Simulation summary

MS2 run on HfC (P6_3mc) finished: cell volume per atom = 14 A^3/atom
MACE-MPA-0+D3(BJ) (machine-learned potential) run on Sn4S5Se3 (P3m1) finished: cell volume per atom = 24 A^3/atom
GGA-PBE run on body-centered cubic Al finished: cell volume per atom = 17 A^3/atom [expt.: Al (Fm-3m): volume 16.60 Å³/atom (diffraction)]
vdW-DF run on GeC3 (Imm2) finished: cell volume per atom = 9 A^3/atom
SevenNet-l3i5 (machine-learned potential) run on pyrite-type PtBi2 finished: cell volume per atom = 27 A^3/atom [expt.: volume 25.09 Å³/atom (diffraction)]
GGA-PBEsol run on rhombohedral Fe2S3O12 finished: cell volume per atom = 13 A^3/atom [expt.: volume 12.75 Å³/atom (diffraction)]
r²SCAN run on cubic GaSb, +4.5% (001) biaxial strain finished: cell volume per atom = 30 A^3/atom
GGA-PBEsol run on Zr3SiO8 (P2/m), pressure: 10 GPa finished: cell volume per atom = 11 A^3/atom
PBE+D3(BJ) run on B1 MgO, -2.4% [111] uniaxial strain finished: cell volume per atom = 9 A^3/atom [expt.: unstrained MgO (Fm-3m): volume 9.28 Å³/atom (77 K, diffraction)]
EAM (force field) run on PtCuAl2 (P2/m) (remark: doubtful: it relaxed to a cell whose proportions differ from the given one's by over 8%) finished: cell volume per atom = 14 A^3/atom
GGA-PBE run on hexagonal La2O2S (P-3m1) finished: cell volume per atom = 20 A^3/atom [expt.: volume 19.70 Å³/atom (diffraction)]
PBE+D3(BJ) run on NbW3S8 (P-6m2), -1% biaxial strain in the (0001) plane finished: cell volume per atom = 17 A^3/atom
DFT-LDA run on 2H-MoTe2, +1.2% [1-100] uniaxial strain finished: cell volume per atom = 24 A^3/atom [expt.: unstrained MoTe2 (P63/mmc): volume 24.96 Å³/atom (diffraction)]
r²SCAN+D3(BJ) run on S (R-3) finished: cell volume per atom = 23 A^3/atom [expt.: volume 24.10 Å³/atom (diffraction)]
PBEsol+U run on ordered Ti0.5Zr0.5O2 (Cmmm) finished: cell volume per atom = 12 A^3/atom
GGA-PBE run on Ru3VO6 (R3) (remark: doubtful) finished: cell volume per atom = 10 A^3/atom
PET-OMAD-S (machine-learned potential) run on CSiO4 (R-3m), pressure: 8 GPa finished: cell volume per atom = 13 A^3/atom
GGA-PBEsol run on W2CrS6O3 (Cmmm) finished: cell volume per atom = 23 A^3/atom
GGA-PBEsol run on FeB (Pnma) finished: cell volume per atom = 8 A^3/atom [expt.: volume 8.23 Å³/atom (300 K, diffraction)]
PBE+D3 run on wurtzite CdS (P63mc) finished: cell volume per atom = 25 A^3/atom [expt.: volume 25.12 Å³/atom (diffraction)]
PBEsol+D3 run on ordered Cd0.5Hg0.5Te (P3m1), -2% [11-20] uniaxial strain finished: cell volume per atom = 33 A^3/atom
r²SCAN+D3(BJ) run on NbReS2Te2 (Pmn2_1), +2.4% (001) biaxial strain finished: cell volume per atom = 23 A^3/atom
rev-vdW-DF2 run on ordered Cd0.5Zn0.5GeSe2 (P4mm), pressure: 3 GPa finished: cell volume per atom = 22 A^3/atom
r²SCAN+D3(BJ) run on CdSnSeTe (P-6m2) finished: cell volume per atom = 36 A^3/atom